First-principles data

TaZrSe2 (P-6m2, hexagonal)
functional: DFT-PBE
cell volume per atom: 21.8 Å3/atom

Cs3CuF5 (P4/mbm), +3% uniaxial strain along [110]
functional: DFT (r2SCAN)
cell volume per atom: 22.7 Å3/atom

CO2 (R32)
functional: DFT-PBE
cell volume per atom: 9.4 Å3/atom
experiment: CO2 (Pa-3): volume 14.82 Å³/atom (150 K, diffraction)

SiC (P6_3/mmc, hexagonal)
functional: DFT-PBEsol
cell volume per atom: 8.4 Å3/atom
experiment: SiC (R3m): volume 10.33 Å³/atom (diffraction)

YAl5N6 (P-3m1, trigonal), 4 GPa
functional: rev-vdW-DF2
cell volume per atom: 9.3 Å3/atom

vacancy-ordered double perovskite Cs2PtI6
functional: DFT (r2SCAN)
cell volume per atom: 43.0 Å3/atom
experiment: volume 40.73 Å³/atom (diffraction)

Mn4Ni3Pd (Im-3m), +3% biaxial strain in the (111) plane
functional: SevenNet-0 (machine-learned potential)
cell volume per atom: 13.9 Å3/atom

CuBr (Fm-3m, cubic)
functional: r²SCAN+D3(BJ)
cell volume per atom: 18.9 Å3/atom
experiment: CuBr (F-43m): volume 23.03 Å³/atom (diffraction)

Si2GeC (P-4m2, tetragonal), -0.8% strain applied along the [110] axis
functional: DFT-PBEsol
cell volume per atom: 15.0 Å3/atom

NbVC (P3m1), +3% biaxial strain in the (11-20) plane
functional: MACE-MPA-0 (machine-learned potential)
cell volume per atom: 13.0 Å3/atom

In2PAs (Pmn21)
functional: PET-OMAD-S (machine-learned potential)
cell volume per atom: 26.8 Å3/atom

BiTe (P-3m1, trigonal), -3% biaxial strain parallel to (0001)
functional: PBE+D3(BJ)
cell volume per atom: 32.6 Å3/atom
experiment: unstrained BiTe (P-3m1): volume 33.94 Å³/atom (diffraction)

AgCu (P4/mmm, tetragonal), -3% strain applied along the [001] axis
functional: PET-OMAD-S (machine-learned potential)
cell volume per atom: 14.0 Å3/atom

TiNbO4 (Pmma, orthorhombic), -2.25% strain applied along the [010] axis
functional: DFT-PBEsol
cell volume per atom: 17.9 Å3/atom

Ta2Ni3Si (P63/mmc)
functional: DFT-PBE
cell volume per atom: 13.0 Å3/atom

cubic SrTiO3 (Pm-3m), at 4 GPa
functional: DFT (r2SCAN)
cell volume per atom: 11.7 Å3/atom
experiment: SrTiO3 (Pm-3m) at ambient pressure: volume 11.85 Å³/atom (diffraction)